{"compound": "tetragonal CuAlS2", "space_group": "P42/m", "expt.": "CuAlS2 (chalcopyrite, I-42d): density 3.47 g/cm³", "method": "hybrid DFT (HSE06)", "remark": "doubtful: the cell may not be fully relaxed", "cell parameter a [angstrom]": 5.906, "cell parameter along the c axis [angstrom]": 5.916, "density [g cm⁻³]": 2.489}
{"compound": "cubic VAu3", "space_group": "Pm-3m", "system": "parallel magnetic moments", "method": "DFT (PBEsol)", "cell parameter a [angstrom]": 4.049, "density [g cm⁻³]": 16.06, "mean NN distance [angstrom]": 2.863}
{"compound": "orthorhombic antiperovskite Ca3SiO", "space_group": "Pnma", "expt.": "a = 6.666, b = 9.426, c = 6.676 Å (diffraction, on the paper's own axes)", "method": "hybrid DFT (HSE06)", "cell parameter a [angstrom]": 6.654, "cell parameter along the b axis [angstrom]": 9.419, "cell parameter along the c axis [angstrom]": 6.674, "density [g cm⁻³]": 2.609, "mean NN distance [angstrom]": 2.513, "minimum first-shell distance around O [angstrom]": 2.365}
{"compound": "monoclinic InGa2AlP2N2", "space_group": "P2", "system": "uniaxially strained by +2% along [010]", "method": "DFT (r2SCAN)", "cell parameter a [angstrom]": 5.059, "cell parameter along the b axis [angstrom]": 5.144, "cell parameter along the c axis [angstrom]": 5.070, "density [g cm⁻³]": 4.673, "mean NN distance [angstrom]": 2.107, "minimum first-shell distance around P [angstrom]": 2.299}
{"compound": "triclinic C8H28F6N2O4V2", "space_group": "P-1", "system": "pressure: 0.5 GPa", "expt.": "C8H28F6N2O4V2 (P-1): a = 7.012, b = 8.119, c = 9.047 Å (single crystal, single-crystal X-ray diffraction, on the paper's own axes)", "method": "r2SCAN+D3(BJ)", "cell parameter a [angstrom]": 6.857, "cell parameter along the b axis [angstrom]": 7.938, "cell parameter along the c axis [angstrom]": 8.803, "density [g cm⁻³]": 1.726, "mean NN distance [angstrom]": 1.208, "minimum first-shell distance around H [angstrom]": 0.985}
{"compound": "In2Ga2SeTe3", "space_group": "R3m", "method": "DFT (r2SCAN)", "cell parameter a [angstrom]": 4.230, "cell parameter along the c axis [angstrom]": 41.56, "density [g cm⁻³]": 6.426, "mean NN distance [angstrom]": 2.936, "minimum first-shell distance around In [angstrom]": 2.833, "longest In bond length in the first coordination shell [angstrom]": 3.112}
{"compound": "Mo3S3SeTe2", "space_group": "Cm", "method": "r2SCAN+D3(BJ)", "cell parameter a [angstrom]": 5.725, "cell parameter along the b axis [angstrom]": 9.896, "cell parameter along the c axis [angstrom]": 6.852, "density [g cm⁻³]": 6.341, "mean NN distance [angstrom]": 2.484, "β angle of the conventional unit cell [°]": 104.3}
{"compound": "SrTa4O11", "space_group": "P6322", "system": "at 8 GPa", "expt.": "SrTa4O11 (P6322) at ambient pressure: a = 6.254, c = 12.332 Å (295 K, diffraction)", "method": "hybrid DFT (HSE06)", "cell parameter a [angstrom]": 6.161, "cell parameter along the c axis [angstrom]": 12.22, "density [g cm⁻³]": 8.163, "mean NN distance [angstrom]": 1.993, "minimum first-shell distance around O [angstrom]": 1.941, "longest O bond length in the first coordination shell [angstrom]": 2.026}
{"compound": "orthorhombic In5N2Sb3", "space_group": "Imm2", "method": "DFT (r2SCAN)", "cell parameter a [angstrom]": 3.418, "cell parameter along the b axis [angstrom]": 24.51, "cell parameter along the c axis [angstrom]": 5.633, "density [g cm⁻³]": 6.809, "mean NN distance [angstrom]": 2.486, "minimum first-shell distance around In [angstrom]": 2.131}
{"compound": "orthorhombic Nb4WCr3N4", "space_group": "Amm2", "method": "DFT (r2SCAN)", "cell parameter a [angstrom]": 3.034, "cell parameter along the b axis [angstrom]": 6.060, "cell parameter along the c axis [angstrom]": 14.95, "density [g cm⁻³]": 9.273, "mean NN distance [angstrom]": 2.094}
{"compound": "IrCuAl2", "space_group": "Cmme", "expt.": "a = 5.065 Å (X-ray powder diffraction, on the paper's own axes)", "method": "DFT (r2SCAN)", "cell parameter a [angstrom]": 5.072, "cell parameter along the b axis [angstrom]": 8.055, "cell parameter along the c axis [angstrom]": 5.203, "density [g cm⁻³]": 9.677, "mean NN distance [angstrom]": 2.543, "minimum first-shell distance around Ir [angstrom]": 2.558}
{"compound": "tetragonal MgHgSi2P4", "space_group": "I-4", "method": "DFT (PBEsol)", "cell parameter a [angstrom]": 5.649, "cell parameter along the c axis [angstrom]": 10.41, "density [g cm⁻³]": 4.048, "mean NN distance [angstrom]": 2.322}